compound & symmetry & case & lab value & functional & remark & result \\
\hline
PdAu & Fd-3m & - & - & r2SCAN meta-GGA & - & heat of formation -0.1 eV atom⁻¹ \\
Zr$_{6}$FeSb$_{2}$ & P$\bar{6}$2m & - & - & HSE06 hybrid DFT & - & calculated band gap 0.0 eV \\
Sn$_{3}$Ge$_{2}$Si$_{7}$ & P3m1 & (11$\bar{2}$0)-plane biaxial strain: +2%, cell clamped out of plane & - & r2SCAN meta-GGA & - & avg. NN distance r$_{NN}$ 2.463 Å; smallest first-neighbour distance of silicon 2.374 Å; distance from silicon to the furthest atom in its first coordination sphere 2.650 Å \\
Zr$_{3}$Co$_{4}$Ge$_{4}$ & Immm & - & - & DFT (PBEsol) & - & average DOS within approximately ±0.4 eV of the Fermi level 0.744 states/eV per atom \\
CuGe$_{4}$Se$_{5}$ & Immm & - & - & DFT (PBEsol) & - & calculated band gap 0.0 eV \\
TaGe2 & P6222 & - & - & r2SCAN meta-GGA & - & B$_{0}$ 164 GPa \\
Zr$_{7}$TiSi$_{8}$ & Cm & - & - & PET-OMAD-S (machine-learned potential) & - & lowest zone-centre optic mode frequency (negative when imaginary) 130.3 cm-1 \\
anti-CdI2-type dititanium monoxide & P$\bar{3}$m1 & - & - & MS0 & - & volume per atom 12 Å³ per atom \\
Ga$_{4}$PBi$_{3}$ & P$\bar{4}$3m & in the unit cell of Ga$_{4}$AsBi$_{3}$ & - & r2SCAN meta-GGA & - & optical reflectivity at a wavelength of 589 nm 38.49 %; real refractive index (589 nm) 3.652; imaginary refractive index (589 nm) 1.452; real refractive index (193 nm) 0.903; imaginary refractive index (193 nm) 2.193 \\
Ga$_{2}$B$_{3}$N$_{3}$P$_{2}$ & I$\bar{4}$m2 & at 6 GPa & - & HSE06 hybrid DFT & - & calculated band gap 0.0 eV \\
CrCoFe$_{6}$ & I4/mmm & - & - & DFT-LDA & doubtful & net spin moment 1.6 μB per atom \\
C4H4N8 & P21/c & at 2 GPa & C4H4N8 (P21/c) at ambient pressure: volume = 10.39 Å³/atom (93 K, diffraction) & rVV10 & - & volume per atom 9 Å³ per atom \\
MgPb$_{4}$SSe$_{4}$ & I4/m & - & - & PET-OMAD-S (machine-learned potential) & - & volume per atom 26 Å³ per atom \\
lead zirconate titanate 50/50 & P4/mmm & - & - & TASK & doubtful & directionally averaged hole effective mass (harmonic mean) 0.531 m0 \\
C$_{6}$H$_{8}$O$_{2}$ & C2/c & at 8 GPa & - & B3LYP & - & calculated smallest valence-to-conduction band gap at the same k-point 3.671 eV \\
InAl$_{3}$P$_{3}$Sb & Pmm2 & +1% uniaxial deformation along [001] & - & DFT (PBEsol) & doubtful & directionally averaged hole effective mass (harmonic mean) 0.249 m0 \\
YSb$_{2}$ & P4/nmm & in the unit cell of USb$_{2}$ & - & HSEsol & - & average DOS within approximately ±0.4 eV of the Fermi level 0.547 states/eV per atom \\
Gd$_{2}$CN$_{2}$O$_{2}$ & P$\bar{3}$m1 & under biaxial strain of +1.5% in the (0001) plane & - & PBEsol+U & - & net spin moment 2.0 μB per atom \\
AlPb2NbO6 & Amm2 & - & - & MACE-MPA-0 (machine-learned potential) & - & volume per atom 13 Å³ per atom \\
NbW$_{2}$MoS$_{8}$ & P3m1 & +2.4% uniaxial deformation along [1$\bar{1}$00] & - & rev-vdW-DF2 & - & average DOS within approximately ±0.4 eV of the Fermi level 0.201 states/eV per atom \\
Zr$_{2}$SnTiTe$_{8}$ & C2/m & under biaxial strain of -1.5% in the (001) plane & - & rev-vdW-DF2 & - & volume per atom 31 Å³ per atom \\
ZrRuCoAl & F$\bar{4}$3m & - & - & RPA@PBEsol & doubtful: it includes the strain energy of another functional's geometry & heat of formation -0.6 eV atom⁻¹ \\
TiNb$_{4}$C$_{4}$ & I4/m & -2% uniaxial deformation along [110] & - & r2SCAN meta-GGA & - & volume per atom 12 Å³ per atom \\
molybdenum monophosphide & P6$_{3}$/mmc & under biaxial strain of -1% in the (0001) plane & unstrained MoP (P-6m2): band gap = 0 eV (a metal, no gap) & r2SCAN meta-GGA & - & calculated band gap 0.0 eV \\
TiAl$_{2}$ & Pmmn & under biaxial strain of -1.5% in the (001) plane & - & DFT (PBEsol) & - & average DOS within approximately ±0.2 eV of the Fermi level 0.730 states/eV per atom; strain energy 4.806 meV atom⁻¹; average in-plane stress (tensile positive) -2.942 GPa \\
HfTi$_{2}$SnS$_{8}$ & P3m1 & - & - & r2SCAN-L & doubtful: it includes the strain energy of another functional's geometry & heat of formation -1.3 eV atom⁻¹ \\
UGa & P$\bar{6}$m2 & - & - & DFT (PBEsol) & - & average DOS within approximately ±0.4 eV of the Fermi level 1.914 states/eV per atom; spin polarization ratio near the Fermi energy 1.66 %; ΔE relative to Cmmm -206.5 meV atom⁻¹ \\
CuZnHgBSe$_{4}$ & I$\bar{4}$ & +0.5% uniaxial deformation along [100] & - & DFT (PBEsol) & doubtful: the gap is so narrow that the bands may be inverted & effective mass of electrons 0.05 m0 \\
MgNi$_{6}$Ga & P4/mmm & - & - & HSE06 hybrid DFT & - & net spin moment 0.3 μB per atom \\
Nb$_{8}$Mo & I4/mmm & - & - & GFN1-xTB (tight binding) & - & elastic tensor component C$_{44}$ 46.04 GPa; Poisson's ratio from the Hill-averaged bulk and shear moduli 0.325 \\
BNT & R3 & - & Na0.5Bi0.5TiO3 (alloy, R3c): optical gap = 3.03 eV (ceramic, direct-gap Tauc extrapolation, UV-visible Tauc plot) & DFT-LDA & - & calculated band gap 2.6 eV \\
ScLiAlSn & Pmmm & in the unit cell of ScAgAlSn & - & OFR2 & - & average DOS within approximately ±0.2 eV of the Fermi level 0.302 states/eV per atom; average electron speed at the Fermi level 6.562 10⁵ m/s \\